As measured, Cu3 S4 Sb1 (famatinite, I-42m) has a band gap of 0.74 eV (298 K).
Q: What does DFT-HSE06 give for Cu3 S4 Sb1 (space group I-43m, No. 217)?
A: The calculated energy band gap is 1.36 eV.

Q: What does DFT-PBE give for Al3 B1 In2 N6 (space group P3m1, No. 156) (at the lattice parameters of Ga2Al3BN6)?
A: The CBM effective mass is 0.31 mₑ.

Task: estimate the HSE06@PBE result for ordered GeS0.5Te0.5 (space group Cm, No. 8) (-3% strain applied along the [010] axis).
Answer: calculated minimum vertical band gap 0.712 eV

Task: estimate the DFT-r2SCAN result for NbWS3Te (space group P3m1).
Answer: DOS within ~0.2 eV of E_F 0.453 states/eV per atom

Experiment gives unstrained Sr2FeNbO6 (cubic double perovskite, Fm-3m) a band gap of 2.06 eV.
Task: estimate the DFT-PBEsol result for strontium iron niobate (Sr2FeNbO6) (space group P4/mmm, No. 123) (+1.5% (110) biaxial strain).
Answer: calculated energy band gap 0.00 eV

Task: estimate the DFT (LDA) result for SbBN2 (space group P-6m2) (remark: without LO-TO splitting).
Answer: highest-frequency Γ mode without LO–TO splitting 752 1/cm

Task: estimate the DFT-PBEsol result for corundum vanadium sesquioxide (space group R-3c, No. 167) (+1.5% shear, axes [11-20] and [1-100]) (remark: doubtful).
Answer: DOS within ~0.2 eV of E_F 0.307 states/eV per atom and spin polarisation of the electronic states near the Fermi level 19.77 %

Q: What does SevenNet-l3i5 (machine-learned potential) give for Co5 Fe6 Pd1 (space group Pmmm, No. 47)?
A: The bulk modulus K is 204 GPa.

Task: estimate the GW (G₀W₀@PBE) result for germylene (GeH2) (space group P2_12_12_1, No. 19).
Answer: calculated energy band gap 1.67 eV

Task: estimate the DFT-PBE result for anatase-type zirconia.
Answer: relative energy (fluorite-type polymorph taken as zero) -63.03 meV atom⁻¹

Q: What does DFT-PBE give for a sheet of ordered In0.5AlGa0.5Se3 (+3.6% equibiaxial in-plane strain)?
A: The CBM effective mass is 0.20 mₑ.

Q: What does PBE+D3 give for a sheet of Bi1 Sb1 Te3 (+1.5% equibiaxial in-plane strain)?
A: The ionization energy is 5.33 eV.

Q: What does PET-OMat-S (machine-learned potential) give for Al5 Pt1 Ti2 (space group P2, No. 3)?
A: The bulk modulus K is 120 GPa.

Task: estimate the MACE-MPA-0+D3(BJ) (machine-learned potential) result for Cd1 Nb2 O9 Sr3 (space group P-3m1, No. 164).
Answer: volume 14.3 A^3/atom

As measured, In (I4/mmm) has a volume of 26.02 Å³/atom (diffraction).
Q: What does DFT-PBEsol give for bct indium?
A: The volume is 25.1 A^3/atom.

As measured, NiSe (P63/mmc) has a = 3.661, c = 5.356 Å (NiAs type (β), 293 K, Ni-rich phase boundary, cooled from 550 °C, X-ray powder diffraction) and a density of 7.2 g/cm³ (hexagonal, 298 K).
Q: What does DFT-r2SCAN give for hexagonal nickel selenide?
A: The length of lattice vector a is 3.652 Å, the c is 5.262 Å, the mass density is 7.522 g cm⁻³ and the mean nearest-neighbour distance is 2.485 Å.

Task: estimate the DFT-PBE result for Li1 O2 Sb1 (space group C2/c, No. 15) (remark: doubtful: it includes the strain energy of another functional's geometry).
Answer: formation enthalpy -1.43 eV per atom

Task: estimate the DFT-PBE result for lithium scandium tetrafluoride (LiScF4) (space group R-3m, No. 166).
Answer: volume 11.5 A^3/atom

Task: estimate the DFT-PBE result for Nb1 Pb2 (space group P6_222, No. 180).
Answer: calculated energy band gap 0.00 eV

Task: estimate the PBE+rVV10L result for Fe1 Ge1 Ni3 Zn3 (space group P4mm, No. 99) (at the lattice parameters of FeCo3Ni3Ge).
Answer: total magnetic moment per atom 0.32 μ_B/atom

Task: estimate the DFT-PBE result for NiCdZn2O4 (space group Cm).
Answer: volume 13.3 A^3/atom

Q: What does MACE-MPA-0 (machine-learned potential) give for GdGaO3 (space group R3c)?
A: The G_VRH is 59.62 GPa, the isotropic Young's modulus in the Voigt–Reuss–Hill (VRH) scheme is 153.6 GPa, the elastic stiffness constant C11 is 278.3 GPa, the elastic stiffness constant C12 is 147.4 GPa, the elastic stiffness constant C13 is 70.92 GPa and the elastic stiffness constant C33 is 113.0 GPa.

Q: What does DFT-PBEsol give for Bi1 H2 O4 Y1 (space group Pm, No. 6)?
A: The volume is 11.6 A^3/atom.

Q: What does DFT-PBEsol give for Cu9 In2 Sn1 (space group P-3m1, No. 164)?
A: The formation enthalpy is 0.00 eV per atom.